We ran MACE-MPA-0 (machine-learned potential) on ordered NaTa₀.₅Nb₀.₅O₃ (#25) and found that its mean atomic volume is 12.9 Å^3/atom.
We ran DFT-PBEsol on ordered ZnS₀.₈Te₀.₂ (#166) and found that its mean atomic volume is 17.1 Å^3/atom.
When BaSrZr2O6 (Amm2) is calculated with DFT-PBEsol, the mean atomic volume is 14.4 Å^3/atom.
When ordered CaZr₀.₅Ti₀.₅O₃ (#123) is calculated with DFT-PBEsol, the mean atomic volume is 12.5 Å^3/atom.
When NaSb2 (Fd-3m) is calculated with DFT-PBEsol, the mean atomic volume is 29.8 Å^3/atom.
When AlB2-type MgB₂ (#191) is calculated with DFT-PBE, the mean atomic volume is 9.6 Å^3/atom. In experiments on it, the volume is 9.68 Å³/atom (diffraction).
We ran PET-OMat-S (machine-learned potential) on CoSrNO₂ (#123) (+1.6% uniaxial deformation along [110]) and found that its mean atomic volume is 11.8 Å^3/atom.
When NiAuSe₂ (#38) is calculated with DFT-PBE (remark: doubtful: it relaxed to a cell whose proportions differ from the given one's by over 8%), the mean atomic volume is 22.1 Å^3/atom.
We ran vdW-DF2 on SiWO₅ (#107) (at 6 gigapascals) and found that its mean atomic volume is 14.9 Å^3/atom.
When TiSr₂N₂Br₂ (#139) is calculated with PET-OMAD-S (machine-learned potential), the mean atomic volume is 19.6 Å^3/atom.
We ran PET-OMat-S+D3(BJ) (machine-learned potential) on InGa5As3Sb3 (P3m1) and found that its mean atomic volume is 26.8 Å^3/atom.
When LiCuVO4 (Imma) (-1.5% biaxial strain in the (010) plane) is calculated with DFT (LDA) (remark: doubtful: the cell isn't fully relaxed), the mean atomic volume is 9.3 Å^3/atom. In experiments on unstrained LiCuVO4 (Imma), the volume is 10.29 Å³/atom (diffraction).
When FeLiP (#129) is calculated with vdW-DF2, the mean atomic volume is 14.2 Å^3/atom.
We ran DFT-PBE on ordered K₀.₅Na₀.₅H₂N (#6) (at 4.5 gigapascals) and found that its mean atomic volume is 10.3 Å^3/atom.
We ran MACE-MPA-0 (machine-learned potential) on ordered Hf₀.₆Ti₀.₄N (#166) and found that its mean atomic volume is 10.9 Å^3/atom.
When AlB2-type ScB₂ (#191) is calculated with DFT-PBEsol, the mean atomic volume is 9.8 Å^3/atom. Experimentally, it has a volume of 10.08 Å³/atom (diffraction).
We ran DFT (LDA) on ordered Hf₀.₅Zr₀.₅C (#123) and found that its mean atomic volume is 12.3 Å^3/atom.
We ran SevenNet-l3i5 (machine-learned potential) on Ti₂ZrPb₃O₉ (#25) ((001)-plane biaxial strain: +2%) and found that its mean atomic volume is 14.3 Å^3/atom.
We ran DFT-PBEsol on CoFe₄ (#69) and found that its mean atomic volume is 10.9 Å^3/atom.
When CrO3 (Ama2) (+1% uniaxial strain along [100]) is calculated with PBE+D3(BJ), the mean atomic volume is 14.6 Å^3/atom. Measurements on unstrained CrO3 (Ama2) find a volume of 14.71 Å³/atom (diffraction).
We ran SevenNet-l3i5 (machine-learned potential) on MoGeSi (P4/mmm) and found that its mean atomic volume is 14.6 Å^3/atom.
We ran DFT-PBEsol on ordered Ba₀.₅Sr₀.₅TiO₃ (#38) and found that its mean atomic volume is 12.3 Å^3/atom.
We ran DFT-PBEsol on VCoSr₂O₆ (#123) and found that its mean atomic volume is 10.9 Å^3/atom.
We ran DFT-PBE on Co₃ZrB₂ (#191) (-1% uniaxial deformation along [112̄0]) and found that its mean atomic volume is 10.3 Å^3/atom. In the lab, unstrained Co3ZrB2 (P6/mmm) shows a volume of 10.39 Å³/atom (diffraction).
We ran MACE-MPA-0 (machine-learned potential) on IrTi₇Si₈ (#6) ((001)-plane biaxial strain: +1%) and found that its mean atomic volume is 14.6 Å^3/atom.
We ran optB88-vdW on HfTiN (Cmmm) (-0.5% uniaxial strain along [100]) and found that its mean atomic volume is 13.8 Å^3/atom.
When MgOsYLa (#216) is calculated with DFT-PBEsol, the mean atomic volume is 22.9 Å^3/atom.
We ran PBE+D3(BJ) on As₃SbSe₃Te₃ (#6) and found that its mean atomic volume is 25.8 Å^3/atom.
We ran PET-OMat-S (machine-learned potential) on MnSe (#166) and found that its mean atomic volume is 19.9 Å^3/atom. Experiment gives MnSe (P63mc) a volume of 24.70 Å³/atom (diffraction).
When cubic perovskite YAlO3 (Pm-3m) is calculated with r2SCAN+rVV10, the mean atomic volume is 9.9 Å^3/atom. As measured, YAlO3 (P63/mmc) has a volume of 12.34 Å³/atom (diffraction).
When Ga₂InP₃ (#119) (-1.2% uniaxial deformation along [100]) is calculated with rev-vdW-DF2, the mean atomic volume is 22.4 Å^3/atom.
When delafossite ScCuO₂ (#166) (at 6 gigapascals) is calculated with LAK, the mean atomic volume is 12.8 Å^3/atom. In the lab, ScCuO2 (R-3m) at ambient pressure shows a volume of 12.75 Å³/atom (diffraction).